Simulation summary

Calculations on trigonal Sn2Ge5Si (space group P3m1) with PBEsol yield a heat of formation of 0.1 eV/atom.

Calculations on rhombohedral InAlAsSb (space group R3m) with r2SCAN yield a minimum optical phonon frequency ω_min at the Γ point (imaginary modes negative) of 49.55 cm^-1.

With PBE, we obtain for Ba2RuNbO6 (space group P4/mmm) (+0.8% biaxial strain in the (110) plane) a length of lattice vector a of 4.104 Å, a c of 8.160 Å, a ρ_calc of 6.823 g/cm³, an average nearest-neighbour interatomic distance of 2.180 Å, a shortest O–neighbor distance in the first coordination shell of 1.981 Å and a longest center-to-vertex distance in the O coordination polyhedron of 2.099 Å.

With PBE, we obtain for Ti4Nb4C5 (space group Cm) a calculated E_gap of 0.0 eV.

With PET-OMat-S (machine-learned potential), we obtain for monoclinic CoNi2Cu (space group C2/m) ((001) biaxial strain, ε = -2%) an atomic volume of 11 Å³/atom.

Calculations on cubic KBaTiBiO6 (space group F-43m) (under 12 GPa) with mBJ (remark: doubtful) yield a hole effective mass (harmonic mean over directions) of 1.484 m_e.

With SevenNet-l3i5 (machine-learned potential), we obtain for tetragonal RuCoAl2 (space group P4/mmm) (remark: without LO-TO splitting) a highest Γ-point phonon frequency of 347 cm^-1.

With GFN1-xTB (tight binding), we obtain for CaF2-type cobalt disilicide ((001) biaxial strain, ε = -2%) an atomic volume of 14 Å³/atom. As measured, unstrained CoSi2 (Fm-3m) has a volume of 12.87 Å³/atom (diffraction).

With PBE0, we obtain for rutile germania (space group P4_2/mnm) a calculated E_gap of 4.0 eV. When GeO2 (P42/mnm) is measured, the optical gap is 5.35 eV (rutile, direct-allowed transition).

With PET-MAD-S 1.6+D3(BJ) (machine-learned potential), we obtain for ScGaN2 (space group R-3m) a heat of formation of -1.3 eV/atom.

Calculations on ilmenite-type lithium niobate (space group R-3) with r2SCAN yield a total energy with respect to the R-3c structure of -1.26 meV/atom.

With WC, we obtain for ZrTi5 (space group P-6m2) (at 10 GPa) a density of states within about 0.2 eV of the Fermi energy of 0.944 states/eV per atom.

With PET-OMat-S (machine-learned potential), we obtain for CrPt2CoO4 (space group P-1) (+1.6% biaxial strain in the (010) plane) an elastic strain energy of 7.115 meV/atom and an avg. in-plane stress (+ = tension) of 6.249 GPa.

With PBE, we obtain for monoclinic Cd4SbB3O10 (space group Cm) (under biaxial strain of -3% in the (010) plane, other dimensions fixed) an average nearest-neighbour interatomic distance of 1.645 Å, a shortest O–neighbor distance in the first coordination shell of 1.375 Å and a longest center-to-vertex distance in the O coordination polyhedron of 2.018 Å.

Calculations on orthorhombic HfTiNb2N4 (space group Pmm2) with PBEsol yield a ρ_calc of 9.332 g/cm³, an average nearest-neighbour interatomic distance of 2.176 Å, a length of lattice vector a of 2.989 Å, a lattice parameter b of 5.400 Å, a c of 5.162 Å and a mean Ti-site bond distance (CN = 6) of 2.181 Å.

With PBEsol, we obtain for TiN (space group F-43m) a density of states within about 0.2 eV of the Fermi energy of 0.430 states/eV per atom, an average band velocity magnitude at EF of 5.109 10⁵ m/s, a shear modulus (VRH average) of 85.09 GPa, a Hill-averaged Young's modulus of 225.6 GPa and a total energy with respect to the NaCl-type structure of 380.8 meV/atom. As measured, TiN (Fm-3m) has a shear modulus of 176.2 GPa and a Young's modulus of 440 GPa.

Calculations on CeLaTa2S2 (space group P4mm) with LDA (remark: doubtful: it includes the strain energy of another functional's geometry) yield a heat of formation of -0.8 eV/atom.

With AM05, we obtain for hexagonal BSb (boron antimonide) (space group P6_3mc) a bulk modulus K of 98 GPa.

Calculations on SrCaZr2O6 (space group P4/mmm) with PBEsol yield a calculated E_gap of 3.2 eV.

With PBE+D3(BJ), we obtain for hexagonal WS2 (tungsten disulfide) (space group P6_3/mmc) (under 3 GPa) a volumetric strain of -4.474 %.

With WC, we obtain for monoclinic In3Sn (space group C2/m) a minimum optical phonon frequency ω_min at the Γ point (imaginary modes negative) of 20.13 cm^-1.

Calculations on monoclinic Pt3Al4 (space group C2/m) with PBE yield a density of states within about 0.2 eV of the Fermi energy of 0.387 states/eV per atom.

Calculations on tetragonal Sr2TiNbO6 (space group P4/mmm) (under 9 GPa) with optB88-vdW yield a density of states within about 0.2 eV of the Fermi energy of 0.189 states/eV per atom.

With PBE, we obtain for rhombohedral RbNaO8I2 (space group R-3m) (remark: doubtful) a hole effective mass (harmonic mean over directions) of 4.063 m_e.

Calculations on CaZnAsI (space group Pmm2) with PBEsol yield a me* of 0.20 m_e.

With PBEsol, we obtain for trigonal Sn6C (space group P-31c) (with the lattice vectors of Sn6O) a calculated E_gap of 0.0 eV.

Calculations on hexagonal AuCo2Sn (space group P-6m2) with PBEsol yield a net magnetic moment μ of 0.6 μB/atom.

Calculations on trigonal TiO2 (titanium dioxide) (space group P3_121) (ε_[0001] = -1%, uniaxial) with WC (remark: doubtful: the cells may differ in a second way, such as a distortion that only some of them made, so their differences needn't come from the stated change) yield a me* of 1.50 m_e. Measurements on unstrained TiO2 (anatase, I41/amd) find an electron mass of 1 m_e (smallest effective mass, slightly oxygen-deficient).

With PBEsol, we obtain for hexagonal AuCNS (space group P6_3mc) a me* of 0.49 m_e.

With r2SCAN, we obtain for InAl4Sb5 (space group R3m) a heat of formation of -0.2 eV/atom.

With HSE06, we obtain for fluorite cadmium fluoride (space group Fm-3m) a calculated direct gap Eg,dir of 5.791 eV. As measured, CdF2 (Fm-3m) has a smallest direct gap of 8.7 eV.

Calculations on Sc4YN5 (space group C2/m) with PBE (remark: doubtful: the gap is so narrow that the bands may be crossed or inverted) yield a calculated E_gap of 0.0 eV.